Calculated properties

Calculations on PtOF2 (Pnnm) with r2SCAN+rVV10 yield a cell volume per atom of 12 A^3/atom.
With r2SCAN+U, we obtain for LaFe2SbO6 (Cmc21) a cell volume per atom of 12 A^3/atom.
With r²SCAN, we obtain for La3V4Fe3 (P63/mmc) a cell volume per atom of 19 A^3/atom.
Calculations on TiB2 (I41/amd) with r²SCAN yield a cell volume per atom of 8 A^3/atom. Experimentally, TiB2 (P6/mmm) has a volume of 8.55 Å³/atom (diffraction).